Ga4AsP2Bi [P-42m] | GGA-PBEsol | volume 23.3 Å^3/atom
Mg4Au6InHg [P2/m] | GAM | volume 19.6 Å^3/atom
BaGa [P6_3/mmc] | r²SCAN | volume 36.2 Å^3/atom
MgY3N [R-3c] | r²SCAN | volume 23.2 Å^3/atom
CaSb [P63/mmc] | DFT-LDA | volume 30.2 Å^3/atom
SnO2 (stannic oxide) [P6_222] | HSE | volume 22.8 Å^3/atom; vs experiment: SnO2 (P42/mnm): volume = 11.91 Å³/atom (diffraction)
La2Ni2FeRuAl4 [P-4m2] | GGA-PBEsol | volume 17.6 Å^3/atom
Mg6Si2N [Fm-3m] | GGA-PBEsol | volume 16.8 Å^3/atom
SrMgPt2Zn [I-4m2] | GGA-PBEsol | volume 20.1 Å^3/atom
Cs5AuBr4 [I4/mmm] | r²SCAN | volume 48.8 Å^3/atom
ScPdSi [P-6m2] | r²SCAN | volume 16.6 Å^3/atom
SrTaIr [P4/nmm] | r²SCAN | volume 25.7 Å^3/atom
Ag4Hf2S4TeSe [Cm] | r²SCAN | volume 24.1 Å^3/atom
Ti2TaRu3 [Cmmm] | r²SCAN | volume 14.9 Å^3/atom
Rh5Al [P4/mmm] | r²SCAN | volume 13.6 Å^3/atom
InBr3 (indium tribromide) [C2/m] | r²SCAN+D3(BJ) | volume 31.3 Å^3/atom; vs experiment: volume = 30.33 Å³/atom (diffraction)